DFT-PBEsol gives La2TiVO6 (Fm-3m) (remark: doubtful: it includes the strain energy of another functional's geometry) a ΔHf of -3.2 eV/atom.

SevenNet-l3i5 (machine-learned potential) gives MoN2Ti (R-3m, rhombohedral) an elastic constant C44 of 104.9 GPa.

DFT (LDA) predicts that Co5PtSi3 (Amm2, orthorhombic) (on the lattice of PtPd5Si3) has a magnetic moment per atom of 0.5 μB/atom.

rigid-ion Morse (force field) gives Ba3O9Sn2Zr (P4/mmm, tetragonal) (+1.2% biaxial strain in the (001) plane) an atomic volume of 15 Å3/atom.

DFT-PBEsol gives Au2BaSe2 (I4/mmm, tetragonal) a polycrystalline shear modulus in the Voigt-Reuss-Hill approximation of 16.39 GPa, a Young's modulus (Voigt–Reuss–Hill average) of 45.50 GPa, an elastic constant C11 of 97.01 GPa, an elastic constant C12 of 50.79 GPa, an elastic constant C13 of 55.96 GPa and an elastic constant C33 of 89.14 GPa.

DFT (LDA) predicts that O6SiTe2 (P21/c, monoclinic) has a ⟨d⟩ from the Te site to its 3 NNs of 1.918 Å.

DFT-PBE predicts that CrNiP (Pnma, orthorhombic) has a magnetic moment per atom of 0.9 μB/atom. When it is measured, the saturation moment per atom is 0.272 μB (polycrystal, 4.2 K, SQUID magnetometry).

DFT-PBE gives MgCuF4 (Cmmm) (on the lattice of MgMnF4) an average DOS within approximately ±0.2 eV of the Fermi level of 0.606 states/eV per atom, a spin polarization P close to the Fermi level of -100 % and a highest spin moment of any atom of 0.742 μ_B.

DFT-PBE predicts that Fe3Ni4 (C2/m) has a cell length a of 10.79 Å, a b-axis length of 2.527 Å, a lattice constant c of 6.186 Å, a density of 8.446 g/cc, a mean nearest-neighbour (NN) spacing of 2.485 Å and a cell angle beta (conventional cell) of 110.3 deg.

DFT-PBE predicts that MoTa (P4/nmm, tetragonal) has an average DOS within approximately ±0.2 eV of the Fermi level of 0.603 states/eV per atom, a mean Fermi velocity ⟨vF⟩ of 7.064 10⁵ m/s, a polarization-averaged intraband plasma energy of 7.300 eV, an ωp (basal plane) of 7.461 eV, a Drude ħω_p (c-axis component) of 6.968 eV and a direction-averaged ρλ of 7.362 10⁻¹⁶ Ω m².

DFT-PBE predicts that AuInSeTe (P3m1, trigonal) (at 2 GPa) has a cell length a of 4.417 Å, a lattice constant c of 7.161 Å, a density of 7.114 g/cc and a mean nearest-neighbour (NN) spacing of 2.648 Å.

DFT-PBEsol gives Cd2Pb2S5Sn (R3m, rhombohedral) a reciprocal of the direction-averaged inverse hole effective mass of 0.490 mₑ.

DFT-PBEsol predicts that BaO8P2Sn (P-3m1, trigonal) has a density of 4.183 g/cc, a mean nearest-neighbour (NN) spacing of 1.689 Å, a cell length a of 5.201 Å, a lattice constant c of 7.558 Å and a ⟨d⟩ from the Sn site to its 6 NNs of 2.023 Å. Experimentally, BaO8P2Sn (C2/m) has a density of 4.369 g/cm³ (single crystal, 298 K, X-ray density, single-crystal X-ray diffraction).

PET-OMat-S+D3(BJ) (machine-learned potential) gives AgAuTe (Cmcm, orthorhombic) (-4.5% uniaxial strain along [001]) (remark: doubtful: it relaxed to a cell whose proportions differ from the given one's by over 8%) an atomic volume of 23 Å3/atom.

vdW-DF-cx gives HgMg2O4Zn (P4mm, tetragonal) (remark: doubtful: it relaxed to a cell whose proportions differ from the given one's by over 8%) a ΔHf of -2.0 eV/atom.

DFT-PBE gives HfO8TiV2 (Cmm2, orthorhombic) (+1.2% uniaxial strain along [100]) an average DOS within approximately ±0.4 eV of the Fermi level of 0.367 states/eV per atom, a highest spin moment of any atom of 1.154 μ_B, a total energy per atom referenced to zero strain of 1.545 meV atom⁻¹ and a uniaxial stress (+ tensile, − compressive) of 3.842 GPa.